* GaIn2AlN4 in Cmmm: DFT (r2SCAN) computed smallest direct gap 1.143 eV
* Cd2ZnTe3 in P3m1: B1WC computed smallest direct gap 1.446 eV
* SnZn4Se5 in I-4: DFT (r2SCAN) computed smallest direct gap 1.764 eV
* monoclinic arsenic telluride, -2% equibiaxial strain in (001): rVV10 computed smallest direct gap 0.454 eV [experimental value: unstrained As2Te3 (alpha, monoclinic, C2/m): band gap = 0.46 eV]
* zinc-blende ZnS, under uniaxial strain of -1% in the [001] direction: hybrid DFT (HSE06) computed smallest direct gap 3.212 eV [experimental value: unstrained ZnS (zincblende, F-43m): band gap = 3.8 eV (direct)]
* YScAlN3 in P3m1, +1.6% strain along the [1-100] axis, no transverse cell relaxation: hybrid DFT (HSE06) computed smallest direct gap 2.672 eV
* RaB2H6 in R3m: r²SCAN+SOC computed smallest direct gap 4.309 eV
* AgHg2InS4 in I-42m: hybrid DFT (HSE06) computed smallest direct gap 0.902 eV
* NaScS2 in P-3m1: hybrid DFT (HSE06) computed smallest direct gap 3.643 eV, hole mass (harmonic mean over directions) 0.480 m_e
* FrBiBr6 in R-3, +2.25% biaxial strain in the (11-20) plane: hybrid DFT (HSE06) computed smallest direct gap 1.342 eV
* Al4PAs2Sb in R3m, under uniaxial strain of +1% in the [0001] direction: PBE0 computed smallest direct gap 2.050 eV
* BaBi2O6 in P-31m: mBJ computed smallest direct gap 2.585 eV [experimental value: band gap = 1.93 eV (PbSb2O6 type)]
* Sn3SSe5 in R3, shear strain of +1.2% between the [1-100] and [11-20] directions: GW (G₀W₀@HSE06) computed smallest direct gap 1.760 eV [experimental value: unstrained Sn3SSe5 (alloy, P-3m1): optical gap = 1.41 eV (300 K, piezoreflectance)]
* Ba2InBiO6 in R-3: hybrid DFT (HSE06) computed smallest direct gap 1.487 eV
* LaSeO in I4/mmm: hybrid DFT (HSE06) computed smallest direct gap 2.160 eV
* Cs2LiTlCl6 in Fm-3m: r²SCAN+D3(BJ)-ATM computed smallest direct gap 2.055 eV
* Rb2YH5 in I4mm: DFT (r2SCAN) (remark: doubtful: it relaxed to a cell whose proportions differ from the given one's by over 8%) computed smallest direct gap 3.369 eV
* ZnSnBr6 in R-3: SCAN computed smallest direct gap 1.196 eV
* Ba2SrZnS4 in Cmmm: hybrid DFT (HSE06) computed smallest direct gap 2.195 eV
* SbAlO2S in P4mm: LMBJ computed smallest direct gap 3.187 eV
* ordered Cd0.5Hg0.5Te in I-42d: r²SCAN+rVV10 computed smallest direct gap 0.279 eV
* ordered Mg0.5Cd0.5S in I-42d: WC computed smallest direct gap 2.013 eV
* hexagonal lithium phosphide in P63/mmc, at p = 6 GPa: DFT-PBEsol computed smallest direct gap 1.948 eV
* HfZr2TiO8 in P-42m, +0.5% biaxial strain in the (100) plane: DFT (r2SCAN) computed smallest direct gap 3.904 eV
* ordered Cd0.25Zn0.75O in P3m1: r²SCAN+D3(BJ) computed smallest direct gap 0.564 eV [experimental value: Cd0.25Zn0.75O (alloy, P63mc): band gap = 2.46 eV (film, near-band-edge luminescence)]
* ordered In0.6Al0.4As in R3m, under uniaxial strain of +3% in the [0001] direction: r²SCAN50 computed smallest direct gap 3.089 eV, energy relative to the unstrained cell 9.102 meV/atom, uniaxial stress, positive in tension 3.850 GPa
* Al2AsSb in Pmn21: DSH computed smallest direct gap 1.401 eV
* MgVPO2F8 in Cm: rVV10 computed smallest direct gap 2.152 eV
* RbIn4I5 in I4/m: r²SCAN+rVV10 computed smallest direct gap 1.804 eV
* Cd2Si2AsP3 in C2, with the lattice vectors of Cd2Ge2AsP3: GW (G₀W₀@HSE06) computed smallest direct gap 2.206 eV
* stannite Cu2CdGeTe4: r²SCAN0 computed smallest direct gap 1.439 eV
* B2NP in Pmc21, -3.6% biaxial strain in the (100) plane, other dimensions held: hybrid DFT (HSE06) computed smallest direct gap 1.583 eV